Calculated properties

With DFT-PBE, we obtain for cubic ordered SrSe₀.₇₅S₀.₂₅ (Pm3̄m) a longitudinal sound velocity v_l (polycrystalline) of 4.371 km s⁻¹, a v_t (polycrystal) of 2.590 km s⁻¹ and a Debye temperature from elastic constants of 273.5 K. Calculations on monoclinic Ag1 Cu1 F4 (P2₁/c) with DFT (LDA) yield an electronic DOS in a window of about ±0.4 eV centered on the Fermi energy of 0.618 states/eV per atom. With PBE+D3(BJ), we obtain for an atomically thin sheet of monoclinic Hf2 S8 Sn1 Ti1 (Cm) (1L) an E_vac − E_VBM of 6.34 eV. When undoped BiSCl (Pnma) is measured, the band gap is 1.89 eV (experimental value quoted from Springer Materials). With HSE06@PBE, we obtain for a neutral S monovacancy in demicheleite-(Cl) (BiSCl) (Pnma) (periodic cell with 24 atoms) a theoretical largest eigenvalue gap in the neighborhood of the Fermi level of 2.130 eV and a theoretical energy separation between the highest filled and lowest empty states of 2.130 eV. With DFT-PBEsol, we obtain for neutral H at an interstitial site in rhombohedral Ge1 S1 (R3m) (32-atom supercell, Ge-rich conditions) a formation energy of 1.38 eV. With rVV10, we obtain for the (10-10) surface of SiGe5C6 (P31m) (4.8 Å film) an E_vac − E_CBM of 4.77 eV. Calculations on orthorhombic Au2 Hg6 O3 S1 (Pmm2) with PBE+D3(BJ) (remark: doubtful: the cell and its end members may not have kept one structure) yield a mixing energy relative to AuHg₃O₂ and AuHg₃S₂ in the Pmma structure of 29.26 meV per atom. With DFT-PBE, we obtain for N substituting for O (site 7 of 8) in Zr2MoWO10 (Cm) (10% N) a total spin moment m_s of the cell of 1 μB and a largest on-site spin moment of 0.675 μB.